Calculated properties

## Au1 Cs1 Se2 [P4/mbm, No. 127], at 0.5 GPa
HSE06 results
volumetric change: -2.605 %

## C3NH5Br, sheet
mBEEF results
remark: doubtful
directionally averaged hole effective mass (harmonic mean): 4.988 m₀

## AgGaS2 (silver gallium sulfide) [P3m1, No. 156]
r2SCAN results
E_form: -0.51 eV atom⁻¹
observed: AgGaS2 (I-42d): formation enthalpy = -302.8 kJ/mol (298 K, EMF)

## Sr2Sn2Bi [Cmmm]
PBEsol results
lowest zone-centre optic mode frequency (negative when imaginary): 17.75 1/cm

## Ag1 Cu1 [P4/mmm, No. 123]
PBEsol results
remark: doubtful
index of refraction at 193 nm: 1.133

## SnSe2 (tin diselenide) [P6_3/mmc, No. 194]
RPA@r2SCAN results
relative total energy (I4/mcm phase taken as zero): 99.54 meV per atom

## Al2 Co1 Y1 [Cmcm, No. 63]
PET-OMat-S (machine-learned potential) results
volume per atom: 17.7 A^3/atom

## ZrNiGa [P-62m], on the lattice of TiNiGa
WC results
calculated electronic band gap: 0.00 eV

## SrNiPb2 [Cmcm], at 3 GPa
vdW-DF-cx results
volume per atom: 24.9 A^3/atom

## ordered Fr2KI0.5Cl2.5 [P-3m1, No. 164]
HSE06 results
calculated Eg (direct): 4.404 eV
directionally averaged hole effective mass (harmonic mean): 1.802 m₀

## Cu1 V3 [Pm-3m, No. 221]
PBEsol results
volume per atom: 12.7 A^3/atom

## Co2PtGaGe [Amm2], at 6 GPa
MS-PBEl results
magnetic moment: 0.00 Bohr magnetons per atom

## Ga1 In1 N1 Sb1 [P3m1, No. 156]
HSE06 results
calculated electronic band gap: 0.00 eV

## B1 Be2 H1 O3 [R-3c, No. 167], +3% biaxial strain in the (0001) plane, other dimensions held
r2SCAN results
electron effective mass: 1.42 m₀

## As1 Ga2 In2 N3 [R3m, No. 160]
PBEsol results
density of states within about 0.2 eV of the Fermi energy: 0.094 states/eV per atom

## C14H14N4O4 [P-1, No. 2]
r2SCAN+D3(BJ) results
remark: doubtful
c lattice constant: 8.868 angstrom

## N1 Sc2 Ti1 Zn1 [P4/mmm, No. 123], -4.5% uniaxial strain along [001]
r2SCAN+rVV10 results
density of states within about 0.2 eV of the Fermi energy: 0.571 states/eV per atom

## Co5 Cr2 Ni1 [I4/mmm, No. 139]
r2SCAN results
density of states within about 0.2 eV of the Fermi energy: 1.248 states/eV per atom
near-EF spin polarization: 18.46 %
largest local magnetic moment (spin contribution): 2.429 μ_B

## Se6 Sn1 Zr2 [P-31m, No. 162]
PET-OMat-S+D3(BJ) (machine-learned potential) results
volume per atom: 25.0 A^3/atom

## NiTiSb2O8 [Cmmm]
PBEsol results
magnetic moment: 0.17 Bohr magnetons per atom

## ordered Ba3Mo0.5W0.5O6 [R-3, No. 148], +2% biaxial strain in the (10-10) plane, other dimensions held
HSE06 results
remark: doubtful: two programs disagree under PBEsol
strain energy Es: 8.312 meV per atom

## Al1 La2 Pd4 Pt2 [C2/m, No. 12], +3.6% uniaxial strain along [001]
CHGNet 0.3.0 (machine-learned potential) results
strain energy Es: 5.772 meV per atom
axial stress under uniaxial loading (tensile positive): 2.715 GPa

## Mg4 Nb2 O9 [P6_3/m, No. 176]
HSE06 results
volume per atom: 11.0 A^3/atom
observed: Mg4 Nb2 O9 (P-3c1): volume = 10.79 Å³/atom (diffraction)

## ordered Hf0.5Ti1.5N [P4mm, No. 99], +2.25% uniaxial strain along [001]
HSE06 results
volume per atom: 13.0 A^3/atom